{"formula": "U3O8", "sg": "Cmmm", "case": "started as C222", "xc": "rVV10+U", "volume [Å3/atom]": 15.9, "expt.": "U3O8 (C222): volume = 15.08 Å³/atom (diffraction)"}
{"formula": "wurtzite-stannite SnHgAg₂Se₄", "case": "+1% uniaxial deformation along [010]", "xc": "r²SCAN", "volume [Å3/atom]": 28.3, "expt.": "unstrained SnHgAg2Se4 (Pmn21): volume = 27.13 Å³/atom (diffraction)"}